Computed values

crystal & space group & case & theory & remark & result & experimental value \\
\hline
CaO₂ & I4/mmm & cell parameters taken from SrO₂ & GLLB-SC & - & calculated energy gap 5.14 eV & - \\
orthorhombic tridymite (SiO₂) & C222₁ & +3% axial strain along [010] at fixed cross-section & GGA-PBE & - & E_strained − E_unstrained 3.550 meV/atom; applied uniaxial stress (σ > 0 for tension) 2.364 GPa & - \\
Al₂CuPtNi₂ & P-4m2 & - & r²SCAN & - & electronic density of states near the Fermi level (within about 0.2 eV) 0.589 states/eV per atom & - \\
Au₃KS₂ & C2/m & ε_biax = -0.75% in the (001) plane & GGA-PBE & - & calculated lowest direct bandgap 1.271 eV & - \\
Nb₂MgSr₃O₉ & P-3m1 & +1% axial strain along [11-20] at fixed cross-section & SCAN & doubtful: it includes the strain energy of another functional's geometry & E_strained − E_unstrained 2.365 meV/atom & - \\
Ba6SiGeO10 & I-42m & +0.5% biaxial strain in the (110) plane & r²SCAN & - & strain perpendicular to the (110) plane -0.465 % & - \\
BiAuCs₂I₆ & P4/mmm & - & MACE-MPA-0 (machine-learned potential) & - & volume 47.3 Å^3/atom & - \\
ordered NbAs₀.₅P₀.₅ & Cc & - & PET-MAD-S 1.6 (machine-learned potential) & - & volume 16.8 Å^3/atom & - \\
AlAgCu₂Li₄ & R-3m & - & GGA-PBEsol & - & crystallographic density D_x 4.454 g/cm³; mean NN distance 2.547 Å; cell length a 4.240 Å; c 20.81 Å; ⟨d_NN⟩ (Cu site, 14-fold coordination) 2.775 Å & - \\
NiB & P6₃/mmc & ε_biax = +1% in the (0001) plane & PET-OMat-S (machine-learned potential) & without LO-TO splitting & highest optical phonon frequency at Γ 1143 cm-1 & - \\
Hf₃SrBa₂O₉ & P-3m1 & - & WC & doubtful: it includes the strain energy of another functional's geometry & formation enthalpy -3.41 eV per atom & - \\
VSrEuO₄ & I4mm & +2% axial strain along [100] at fixed cross-section & GGA-PBEsol & - & largest local spin magnetic moment μ_spin 6.418 μB; E_strained − E_unstrained 4.004 meV/atom; applied uniaxial stress (σ > 0 for tension) 5.229 GPa & - \\
trigonal Te & - & ε_biax = -2.4% in the (0001) plane & PBE+D3 & without LO-TO splitting & highest optical phonon frequency at Γ 126 cm-1 & unstrained Te (crystalline tellurium (helical chains), P3121): highest zone-centre phonon = 144 cm⁻¹ (Raman spectroscopy) \\
TiSiC₂ & R3m & [11-20] axis strained uniaxially by +1.6% & GGA-PBE & - & calculated energy gap 1.24 eV & - \\
PbInPt & Imma & cell parameters taken from PtCdPb & SCAN & - & electronic density of states near the Fermi level (within about 0.2 eV) 0.259 states/eV per atom & - \\
Sn₅MgO₆ & P4mm & ε_biax = +1.5% in the (001) plane & rev-vdW-DF2 & - & cell length a 3.923 Å; c 14.16 Å; crystallographic density D_x 5.439 g/cm³; mean NN distance 2.195 Å; smallest first-neighbour distance of oxygen 2.000 Å; longest center-to-vertex distance in the O coordination polyhedron 2.280 Å & - \\
Pb₃Ge₅ & P3m1 & - & PET-OMat-S (machine-learned potential) & doubtful: it relaxed to a cell whose proportions differ from the given one's by over 8%; without LO-TO splitting & highest optical phonon frequency at Γ 260 cm-1 & - \\
γ-TaNO & - & +3% (001) biaxial strain, out-of-plane dimension fixed & GGA-PBEsol & - & mean NN distance 1.970 Å; smallest first-neighbour distance of tantalum 1.922 Å; longest center-to-vertex distance in the Ta coordination polyhedron 2.461 Å & - \\
Nb₃Cr₂N₅ & P-6m2 & - & DFT-LDA & - & crystallographic density D_x 7.958 g/cm³; mean NN distance 2.113 Å; cell length a 2.837 Å; c 13.55 Å; ⟨d_NN⟩ (Cr site, 6-fold coordination) 2.053 Å & - \\
Sc2Ge2Te5 & P-3m1 & - & DFT-LDA & - & calculated lowest direct bandgap 0.786 eV & - \\
Ni₃CoK₄F₁₂ & Im-3m & - & r²SCAN & - & largest local spin magnetic moment μ_spin 2.740 μB & - \\
Ge₂MnS₄ & - & 2D form & rev-vdW-DF2 & - & mean NN distance 2.387 Å; distance between the outermost atomic planes 10.51 Å; cell length a 3.452 Å; ⟨d_NN⟩ (S site, 3-fold coordination) 2.386 Å & - \\
monoclinic HfO2 & P21/c & +1% biaxial strain in the (010) plane, other dimensions held & DFT-LDA & - & hole effective mass (harmonic mean over directions) 2.304 m0 & - \\
antiperovskite Sc₃BIn & - & - & PET-OMAD-S (machine-learned potential) & - & volume 19.9 Å^3/atom & volume = 18.96 Å³/atom (diffraction) \\